DFT results

Ba2TiSnO6 [Pmm2] was studied in r2SCAN meta-GGA, where its E_form equals -2.94 eV atom⁻¹. Within GGA-PBEsol, K3MgZn2P3O12 [C2] is found to have a density of 2.751 g/cm^3, a mean nearest-neighbor separation of 1.762 Å, a cell length a of 17.11 Å, a b-axis length of 7.657 Å, a c lattice constant of 5.412 Å and an angle between the a and c axes of the conventional cell of 108.4 degrees. CuGaSi2O6 [R3] (at 10 GPa) was studied in B3PW91, where its calculated minimum direct band gap equals 3.337 eV. Within r2SCAN meta-GGA, La2Ru3CoAl4 [P-4m2] (using the La2Ru3CoGa4 cell parameters) is found to have an electronic DOS in a window of about ±0.2 eV centered on the Fermi energy of 0.446 states/eV per atom, a polycrystalline shear modulus in the Voigt-Reuss-Hill approximation of 29.64 GPa, a Young's modulus (Voigt–Reuss–Hill average) of 81.71 GPa, an elastic stiffness constant C11 of 171.0 GPa, an elastic stiffness constant C12 of 109.8 GPa and an elastic stiffness constant C13 of 75.21 GPa. Within r2SCAN meta-GGA, SnZn4Te5 [R-3m] is found to have a mean atomic volume of 25.0 Å^3/atom. When unstrained Li3VO4 (Pmn21) is measured, the optical gap is 3.87 eV (single crystal, UV-visible transmission edge). Within HSE06 hybrid DFT, Li3VO4 [P2/c] (uniaxial strain ε = -3% along [010]) is found to have a calculated minimum direct band gap of 3.912 eV, a strain energy per atom of 4.542 meV/atom and a uniaxial normal stress (compression negative) of -5.655 GPa. Rb2LiCdF6 [Fm-3m] was studied in GGA-PBEsol, where its mean atomic volume equals 14.8 Å^3/atom. Within GGA-PBEsol, SrPdAl3 [I4mm] is found to have an elastic stiffness constant C33 of 119.0 GPa, an elastic stiffness constant C44 of 41.59 GPa, a Poisson's ratio (Voigt–Reuss–Hill average) of 0.286, a longitudinal sound speed in the polycrystalline material of 5.265 km s⁻¹, a polycrystalline shear wave velocity of 2.884 km s⁻¹ and a Debye temperature ΘD from the average sound velocity of 349.7 K. Within DFT-LDA, Pd2Pb [P6_3/mmc] (remark: doubtful: it includes the strain energy of another functional's geometry) is found to have an E_form of -0.18 eV atom⁻¹. Cd3SeTe2 [I-4m2] was studied in GGA-PBEsol, where its mean atomic volume equals 32.1 Å^3/atom. Within r2SCAN meta-GGA, In2Al5As6Sb [R3m] (uniaxial strain ε = -0.75% along [1-100]) is found to have a mean atomic volume of 25.1 Å^3/atom. In6WO12 [R-3] (on the lattice of Tl6WO12) was studied in GW (G₀W₀@HSE06), where its calculated bandgap equals 2.63 eV. Within MGGAC, Hf3Zr3FeBi2 [P-62m] is found to have an electronic DOS in a window of about ±0.2 eV centered on the Fermi energy of 0.843 states/eV per atom. Within MACE-MPA-0 (machine-learned potential), Ta2CrFeRu2 [C2/m] (+4.5% uniaxial strain along [100], other dimensions held) is found to have a strain energy per atom of 27.35 meV/atom and a uniaxial normal stress (compression negative) of 12.31 GPa. Al2Ga2SSe5 [P-3m1] was studied in HSE06+D3(BJ) (remark: doubtful), where its calculated minimum direct band gap equals 0.850 eV. Within PET-OMat-S (machine-learned potential), IrAgZnGa [F-43m] is found to have a mean atomic volume of 15.2 Å^3/atom. Within HSE06+D3(BJ), C9H5N [P-1] (at 1.5 GPa) is found to have a calculated minimum direct band gap of 3.917 eV. Within PBEsol+D3, CsLiGeF6 [P312] is found to have an average electron effective mass of 0.73 m0. HfPdNiAl [F-43m] was studied in GGA-PBEsol, where its E_form equals -0.70 eV atom⁻¹. SnPt4S3Se7 [P3m1] was studied in GFN1-xTB (tight binding), where its electronic DOS in a window of about ±0.4 eV centered on the Fermi energy equals 0.436 states/eV per atom. Within r2SCAN meta-GGA, Mg4Pb4Te3SSe4 [P1] (remark: doubtful) is found to have an average electron effective mass of 0.29 m0. Within rVV10, Zr2S2SeTe [Pm] is found to have a mean atomic volume of 26.1 Å^3/atom. Measurements on unstrained GaPO4 (P3121) find a band gap of 7.1 eV. CrVO4-type GaPO4 (using the AlPO4 cell parameters) was studied in HSE06 hybrid DFT, where its calculated bandgap equals 5.71 eV. Within r2SCAN meta-GGA, TiNi4Cd3 [I4/mmm] is found to have an electronic DOS in a window of about ±0.2 eV centered on the Fermi energy of 0.534 states/eV per atom.